First-principles data

With GGA-PBE, we obtain for the (0001) β-germanium(IV) nitride surface (film thickness 4.6 Å) a theoretical band gap of 0.36 eV. Calculations on a (001) thin film of cesium chloride (around 11 angstroms thick, outermost cesium swapped out for thallium) with GGA-PBE yield an EA of 2.78 eV. With GGA-PBEsol, we obtain for the (101̄0) Mg₅Ge surface (R32) (film thickness 7.8 Å) a density of electronic states g(E) within roughly 0.2 eV on either side of the Fermi level of 0.415 states/eV per atom. Calculations on the (112̄0) CuNiRu₂ surface (R3̄m) (film thickness 7.8 Å) with GGA-PBEsol yield a mean distance to the closest neighbouring atom of 2.474 angstrom, a geometric slab thickness excluding atomic radii of 6.333 angstrom and a shortest interatomic distance of 2.427 angstrom. Calculations on a neutral Ru-on-Al antisite in B2 RuAl (Pm-3m) (32-atom cell) with GGA-PBEsol yield an average outward movement of the atoms coordinating the defect site of -0.004 angstrom and a maximum host-atom displacement Δr_max of 0.019 angstrom. Calculations on B20 cobalt monosilicide (P2₁3) with GGA-PBE (remark: doubtful: it includes the strain energy of another functional's geometry) yield a heat of formation of -0.61 eV/atom. Experimentally, it has a formation enthalpy of -24 kcal/mol (FeSi type). Calculations on a sheet of β-InSe (P63/mmc) (1 layer) with PBE+D3(BJ) yield a direction-averaged hole mass mh (harmonic mean) of 3.607 m_0. With EAM (force field), we obtain for aluminum a volume of 16.6 Å3/atom. In experiments on Al (Fm-3m), the volume is 16.41 Å³/atom (diffraction). Calculations on TaNbO3Se (P31m) with optB86b-vdW yield a theoretical band gap of 0.00 eV. With PET-OMat-S (machine-learned potential), we obtain for the (010) ordered MnP₀.₅As₀.₅ surface (Pmc2₁) (film thickness 17.7 Å) a γ_surf of 1.76 J m⁻². Calculations on Si₄Ge₃C (P4̄3m) with GGA-PBE yield a density of electronic states g(E) within roughly 0.4 eV on either side of the Fermi level of 0.100 states/eV per atom, a Hill-averaged shear modulus GH of 63.51 GPa, a Hill Young's modulus EH of 154.9 GPa, a formation energy referenced to the F4̄3m phases of SiGe and SiC of 268.6 meV per atom, an isotropic Poisson ratio (VRH) of 0.220 and a Vickers hardness HV from an empirical formula of 9.590 GPa. Calculations on the (112̄0) ordered Ga₀.₅Al₁.₅O₃ surface (R3̄) (film thickness 7.3 Å) with GGA-PBE (remark: doubtful: it includes the strain energy of another functional's geometry) yield a γ_surf of 1.49 J m⁻².